Formula & Space group & System & measured & Functional & Remark & Result \\
\hline
WZr2TiN2 & Amm2 & - & - & DFT-r2SCAN & - & calculated E$_{gap}$ 0.00 eV \\
Cl$_4$Ir$_4$O$_3$S & P3m1 & - & - & HSE06+D3 & - & ρ 8.378 g/cm3; mean nearest-neighbor separation 2.191 Å; a-axis lattice constant 6.662 Å; c 5.109 Å; mean separation ⟨d⟩ between sulfur and its 3 closest neighbors 2.317 Å; mean separation ⟨d⟩ between oxygen and its 3 closest neighbors 2.100 Å \\
CSi$_8$Sn & R3m & - & - & DFT-r2SCAN & - & N(E) within ~0.2 eV of E$_F$ 0.097 states/eV per atom \\
Hf3TiN4 & Pmm2 & - & - & DFT-r2SCAN & - & heat of formation -1.83 eV per atom \\
PbSnTe$_2$ & R3m & +2.4% axial strain in the [1$\bar{1}$00] direction & - & HISS & - & calculated minimum direct energy gap 1.496 eV; strain energy 2.385 meV per atom; uniaxial stress σ (positive in tension) 0.908 GPa \\
Ga$_2$Ge$_2$La & P$\bar{3}$m1 & - & - & BEEF-vdW & - & heat of formation -0.42 eV per atom \\
CuIn$_4$Ni & P4/mmm & - & - & LAK & - & heat of formation -0.10 eV per atom \\
AuGeSc & F$\bar{4}$3m & -1.6% axial strain in the [111] direction & - & DFT-HSE06 & - & calculated E$_{gap}$ 0.39 eV \\
Bi$_2$CuNi & P$\bar{3}$m1 & - & - & DFT-HSE06 & - & calculated E$_{gap}$ 0.00 eV \\
AsB$_4$PSb$_2$ & R3m & +1% axial strain in the [11$\bar{2}$0] direction & - & v2-sregTM & - & calculated minimum direct energy gap 1.225 eV \\
GeKMg$_3$P$_4$Rb & P2 & -2.4% axial strain in the [001] direction & - & RS-DDH & - & calculated minimum direct energy gap 2.279 eV \\
Ge$_2$La$_2$TaZr & Immm & - & - & DFT-HSE06 & - & lowest zone-center optical phonon frequency (negative if imaginary) 78.08 cm-1 \\
Cu3AlNi2 & P3m1 & on the lattice of Ru3AlNi2 & - & PET-OMat-S (machine-learned potential) & without LO-TO splitting & highest phonon wavenumber at q = 0 (without LO–TO splitting) 322 cm-1 \\
zinc-blende MgSe & F-43m & - & MgSe (Fm-3m): bulk modulus 62.8 GPa (powder, energy-dispersive X-ray diffraction under pressure) & DFT-r2SCAN & - & bulk modulus K 50 GPa \\
Al$_3$Pd$_2$Rh & P$\bar{3}$m1 & - & - & TM & - & volume 13.8 Å³ per atom \\
Br$_2$PSbSr$_4$ & I$\bar{4}$m2 & - & - & WC & - & calculated E$_{gap}$ 1.17 eV \\
Cd$_2$Mg$_3$Se$_5$ & I$\bar{4}$m2 & with the lattice vectors of Mg$_3$Hg$_2$Se$_5$ & - & M05 & - & calculated E$_{gap}$ 3.68 eV \\
AlCuMgPt & F$\bar{4}$3m & - & - & DFT-PBEsol & - & lowest zone-center optical phonon frequency (negative if imaginary) 104.8 cm-1; dimensionless electron–phonon coupling λ$_{el}$-ph 0.378; average distance an electron travels between collisions at 300 K 15.01 nm \\
TiTa & P21/m & - & - & DFT-HSE06 & - & calculated E$_{gap}$ 0.00 eV \\
AuAl & P213 & - & - & DFT-PBEsol & - & volume 16.4 Å³ per atom \\
LaMgNi$_2$Sb$_2$ & P$\bar{3}$m1 & - & - & SevenNet-0 (machine-learned potential) & - & heat of formation -0.63 eV per atom \\
Pb2Zn3Se4Te & R3m & - & - & SevenNet-0 (machine-learned potential) & without LO-TO splitting & highest phonon wavenumber at q = 0 (without LO–TO splitting) 191 cm-1 \\
AlB$_2$GaN$_4$ & Amm2 & - & - & DFT-r2SCAN & - & a-axis lattice constant 2.813 Å; b 5.621 Å; c 8.345 Å; ρ 4.389 g/cm3; mean nearest-neighbor separation 1.696 Å; minimum distance from Ga to its nearest neighbors 1.885 Å \\
Pt$_3$V$_2$Zn & P4/mmm & +1.5% axial strain in the [001] direction & - & DFT-PBEsol & - & lowest zone-center optical phonon frequency (negative if imaginary) 63.56 cm-1 \\
BaSrZnGe & R3m & - & - & DFT (LDA) & - & volume 32.1 Å³ per atom \\
Na$_2$O$_6$TeTi & R3 & -1.6% biaxial strain parallel to (0001) & - & DFT-r2SCAN & - & strain energy 6.070 meV per atom; avg. in-plane stress (+ = tension) -4.989 GPa \\
Bi$_2$GeMg & I$\bar{4}$2d & - & - & DFT-r2SCAN & - & ρ 6.236 g/cm3; mean nearest-neighbor separation 2.783 Å; a-axis lattice constant 6.608 Å; c 12.56 Å; ⟨d⟩ from the Bi site to its 4 NNs 2.816 Å \\
MgO$_2$Zn & P4/nmm & superlattice, 4/4 stacking & Mg0.5Zn0.5O (alloy): band gap 4.5 eV (film) & GW (G0W0 from HSE06) & - & calculated E$_{gap}$ 4.27 eV \\
Sc3Sb2S & P-3m1 & - & - & DFT-r2SCAN & - & N(E) within ~0.2 eV of E$_F$ 0.331 states/eV per atom; polarization-averaged intraband plasma energy 3.230 eV; in-plane Drude plasma frequency 3.643 eV; bare c-axis plasma frequency ω$_p$,c 2.183 eV; orientation-averaged ρλ product 25.51 10⁻¹⁶ Ω m²; ρλ figure of merit for basal-plane transport 20.19 10⁻¹⁶ Ω m² \\
Sr2ScTaO6 & R-3 & - & - & DFT-r2SCAN & - & CBM effective mass 0.68 m₀ \\
Na2LaBiSeS3 & Pm & - & - & DFT-PBEsol & - & heat of formation -1.29 eV per atom \\
CsHS & I4mm & - & - & DFT-r2SCAN & - & calculated E$_{gap}$ 3.34 eV \\